Task: estimate the r²SCAN result for the (210) surface of pyrite-type PtBi2 [Pa-3].
Answer: surface energy per unit area 0.69 J/m2

Task: estimate the r²SCAN result for Th$_{2}$CN [R$\bar{3}$m].
Answer: minimum plasma energy over polarizations 4.69 eV, ratio of the second-largest to the largest principal plasma energy 0.91, planar-surface α$_{s}$ 55 %, visible light transmittance of a film 10 nm thick 52 %, plasmonic quality factor −ε$_{1}$/ε$_{2}$ at 800 nm 0.00 and R at 800 nm 16 %

Task: estimate the r²SCAN with the coupling to phonons result for Cd$_{3}$RhLa [Pnma] (spin-orbit: if heavy).
Answer: r2SCAN electronic specific heat coefficient γ, including any spin-orbit correction 10.89 mJ/(mol K²)

Task: estimate the Boltzmann equation in the hybrid HSE06 result for Sr3MnTi2O9 [P-3m1] (remark: without scattering by spins).
Answer: lattice thermal conductivity anisotropy ratio κ$_{max}$/κ$_{min}$ at room temperature (BTE, HSE06) 1.00, κ$_{L}$ along the lowest-κ direction at room temperature (HSE06, BTE) 7.37 W m-1 K-1 and κ$_{l}$,avg (HSE06, T = 300 K) 7.38 W m-1 K-1

Task: estimate the r²SCAN result for V6Mo [R-3].
Answer: magnetic moment per atom 0.00 μ_B/atom

Task: estimate the r²SCAN result for Tl$_{2}$Ho$_{6}$C(111) surface [Fm$\bar{3}$m].
Answer: surface energy per unit area 1.00 J/m2

Task: estimate the Boltzmann equation in r²SCAN result for GaGd$_{3}$O$_{6}$ [Cmc2$_{1}$] (remark: without scattering by spins).
Answer: r2SCAN Boltzmann-transport lattice thermal conductivity anisotropy (highest/lowest direction) at room temperature 1.52, lowest directional κ$_{L}$ at room temperature (r2SCAN, phonon BTE) 4.05 W m-1 K-1 and r²SCAN-calculated mean κ$_{ph}$ at room temperature 5.01 W m-1 K-1
In the lab, it shows a thermal conductivity of 3.2 W/(m K) (polycrystal, 98% dense, 295 K, laser flash).

Task: estimate the r²SCAN result for Ag$_{2}$GeTeS$_{2}$ [Imm2].
Answer: V/N 25.3 Å3/atom

Q: What does r²SCAN give for Pt$_{5}$Ca$_{6}$ [Immm]?
A: The ρ is 8.09 g cm⁻³, the E$_{compound}$ − E$_{competing}$ phases is 38 meV atom⁻¹, the cohesive energy (E$_{coh}$) is 4.63 eV per atom and the density of states at the Fermi level is 0.27 per eV per atom.

Q: What does r²SCAN give for the (11-2) surface of K2Ta3Cl9 [C2/m]?
A: The surface energy per unit area is 0.15 J/m2.

Q: What does r²SCAN+rVV10 give for PdCs$_{3}$F$_{5}$ [P4/mbm]?
A: The V/N is 22.1 Å3/atom.

Task: estimate the r²SCAN, for the best-conducting or the mean polarisation result for Cr$_{2}$Ta$_{2}$C$_{3}$ [R$\bar{3}$m] (remark: above a zero of ε1 at 0.19 eV that is too damped to count).
Answer: E$_{pl}$ of the lowest plasmon mode (best-conducting or average polarization) 11.75 eV